Computed values

Q: What does LDA give for δ2-MoN?
A: The average Fermi velocity is 7.133 10⁵ m/s.

Task: estimate the SevenNet-l3i5 (machine-learned potential) result for TaNbAsP (space group Cm).
Answer: K0 182 GPa

Q: What does HSE06 give for TiO2-II (-1% axial strain in the [010] direction)?
A: The calculated Eg (direct) is 4.162 eV.
In experiments on unstrained TiO2 (anatase, I41/amd), the smallest direct gap is 3.98 eV (experiment quoted from earlier work).

Task: estimate the PBEsol result for RbInPdO3 (space group Imm2).
Answer: formation energy -0.9 eV/atom

Q: What does PBE+U give for SrCaZr2O6 (space group Cmmm)?
A: The direction-averaged hole mass mh (harmonic mean) is 1.288 mₑ.

Task: estimate the AM05 result for InSc2AlN4 (space group P-4m2) (-0.75% equibiaxial strain in (001)).
Answer: me* 0.31 mₑ

Task: estimate the EAM (force field) result for Au3Cu (space group Pm-3m) (+1.5% biaxial strain in the (001) plane).
Answer: total energy per atom referenced to zero strain 2.169 meV per atom and mean in-plane stress σ∥ (positive = tensile) 1.403 GPa

Q: What does LDA give for Ru2Cu (space group I4/mcm) (remark: doubtful: it includes the strain energy of another functional's geometry)?
A: The formation energy is 0.5 eV/atom.

Q: What does HSE03 give for Sr4ZrHf3O12 (space group Pmmm) (2 GPa)?
A: The calculated Eg (direct) is 4.969 eV.

Q: What does r²SCAN give for Pd2CuPb (space group P-6m2) (4 GPa)?
A: The average volume per atom is 17 A^3/atom.

Task: estimate the revPBE result for MoCo9 (space group P-6m2).
Answer: calculated VBM–CBM gap 0.0 eV

Q: What does GFN1-xTB (tight binding) give for SiGe3C4 (space group P-43m) (+1.5% equibiaxial strain in (111))?
A: The average volume per atom is 12 A^3/atom.

Q: What does rev-vdW-DF2 give for cuprite Cu2O?
A: The K0 is 119 GPa.
As measured, it has a bulk modulus of 105 GPa.

Task: estimate the PET-OMat-S (machine-learned potential) result for NbRuB (space group P-62m) (-1.5% axial strain in the [11-20] direction).
Answer: average volume per atom 12 A^3/atom

Task: estimate the PBEsol result for Cs2K2NCl (space group Pm) (remark: doubtful: the cells may differ in a second way, such as a distortion that only some of them made, so their differences needn't come from the stated change).
Answer: volumetric mass density 2.826 g/cm³, mean NN distance 2.861 Å, lattice constant a 8.399 Å, lattice constant b 4.661 Å, unit-cell parameter c 12.28 Å and lattice angle β of the conventional cell 105.8 degrees

Q: What does PET-OMAD-S+D3(BJ) (machine-learned potential) give for Sn3SiS2Se6 (space group P-3m1)?
A: The average volume per atom is 22 A^3/atom.

Task: estimate the LDA result for MnHfO3 (space group R3c) (remark: not the ground state).
Answer: magnetic moment per atom 1.0 Bohr magnetons per atom

Task: estimate the vdW-DF-C09 result for alpha-LiSiNO (-3.6% axial strain along [010] at fixed cross-section).
Answer: direction-averaged hole mass mh (harmonic mean) 2.093 mₑ, total energy per atom referenced to zero strain 7.300 meV per atom and uniaxial normal stress (compression negative) -6.581 GPa

Task: estimate the CHGNet 0.3.0 (machine-learned potential) result for CaZnO2 (space group P3m1) (0.5 GPa).
Answer: Voigt–Reuss–Hill shear modulus 23.32 GPa, E_VRH 64.73 GPa, elastic tensor component C11 130.8 GPa, elastic tensor component C12 74.21 GPa, elastic tensor component C13 83.03 GPa and elastic tensor component C33 123.1 GPa

Q: What does vdW-DF-C09 give for TlLaMoO5 (space group P4/nmm) (3 GPa)?
A: The average volume per atom is 16 A^3/atom.

Task: estimate the r²SCAN result for TaWC2 (space group P4/mmm) (remark: without LO-TO splitting).
Answer: highest-frequency Γ mode without LO–TO splitting 599 cm-1

Q: What does r²SCAN give for Cu5Ni2Pt (space group Pm) (at 6 GPa)?
A: The D(E) averaged from about 0.2 eV below to about 0.2 eV above EF is 0.620 states/eV per atom.

Task: estimate the PET-MAD-S 1.6 (machine-learned potential) result for Rh3Cu3Al2 (space group R-3m) (at 2 GPa).
Answer: average volume per atom 13 A^3/atom

Task: estimate the PET-OMat-S (machine-learned potential) result for NiCoCu2In2 (space group P-6m2).
Answer: average volume per atom 15 A^3/atom